Calculated properties

Compound, Symmetry, Functional, Volume [Å³/atom], experimental value
Sr3Lu2O5Cl2, I4/mmm, DFT (r2SCAN), 18.1, -
MnVO7S, "P21, #4", r2SCAN+rVV10, 12.5, -
Co3La, "R-3m, #166", DFT (r2SCAN), 15.9, -
Co3NiAlSi3, R3, DFT (r2SCAN), 10.9, -
Ti7F27, C2, r2SCANh, 19.9, -
TaCaB4, "P6/mmm, #191", DFT (PBE), 10.4, -
BaSi2O5, "Pmn21, #31", DFT (r2SCAN), 15.2, BaSi2O5 (Pnma): volume = 15.05 Å³/atom (diffraction)
CrScF5, "C2/m, #12", r2SCAN+U+rVV10, 14.8, -